[r²SCAN] Y2SiO4(CO3) in P-1: r2SCAN E_g w/o SOC = 5.58 eV
[r²SCAN] CsRb₂Ag₃P₂ in R3̄m: r2SCAN E_g w/o SOC = 1.54 eV
[r²SCAN] C₈H₅BF₃IO₄ in P1̄: r2SCAN E_g w/o SOC = 3.51 eV
[r²SCAN] post-perovskite sodium trifluorozincate in Cmcm: r2SCAN E_g w/o SOC = 5.00 eV
[r²SCAN] CaSn(PO₄)₂ in P3̄: r2SCAN E_g w/o SOC = 4.63 eV
[r²SCAN] Ca₆HfS₈ in Fm3̄m: r2SCAN E_g w/o SOC = 2.68 eV
[r²SCAN] Sr3ZnNb2O9 in P-3m1: r2SCAN E_g w/o SOC = 3.27 eV
[r²SCAN] In₄B₆O₁₅ in R3: r2SCAN E_g w/o SOC = 4.05 eV
[r²SCAN] Ba₂MgBr₆ in P2₁/c: r2SCAN E_g w/o SOC = 5.30 eV
[r²SCAN] CuAuAl₂Se₄ in I4̄2m: r2SCAN E_g w/o SOC = 0.72 eV
[r²SCAN] potassium tetrahydridozincate in Pnma: r2SCAN E_g w/o SOC = 4.65 eV
[r²SCAN] C₃₀H₂₂N₂O₂S₄ in P1̄: r2SCAN E_g w/o SOC = 0.77 eV
[r²SCAN] AgAuI₂Cl₂ in C2/c: r2SCAN E_g w/o SOC = 0.83 eV
[r²SCAN] Ca₃Bi₂Te₆ in R3̄m: r2SCAN E_g w/o SOC = 1.17 eV
[r²SCAN] Hg₂GeTe₄ in I4̄: r2SCAN E_g w/o SOC = 0.45 eV [experimental value: band gap 0.4 eV (polycrystal, Goldsmid-Sharp estimate from the measured Seebeck maximum)]
[r²SCAN] Al2S3 in C2/m: r2SCAN E_g w/o SOC = 2.13 eV [experimental value: Al2S3 (P61): band gap 4.1 eV]
[r²SCAN] C₆H₁₈N₈O₆S₂ in P1̄: r2SCAN E_g w/o SOC = 3.31 eV
[r²SCAN] C₂₀H₁₆Cl₂N₄O₈Pt in P1̄: r2SCAN E_g w/o SOC = 2.70 eV
[r²SCAN] disodium dimolybdate in Cmce: r2SCAN E_g w/o SOC = 3.53 eV
[r²SCAN] ZnB₉N in R3̄m: r2SCAN E_g w/o SOC = 0.76 eV
[r²SCAN] C₈H₁₀Br₂CdN₆O₂ in P1̄: r2SCAN E_g w/o SOC = 3.70 eV
[r²SCAN] Cs2Hf(BO3)2 in R-3m: r2SCAN E_g w/o SOC = 4.52 eV
[r²SCAN] MgZnPbAs₂ in P3m1: r2SCAN E_g w/o SOC = 0.20 eV
[r²SCAN] FrAsS₃ in Immm: r2SCAN E_g w/o SOC = 1.68 eV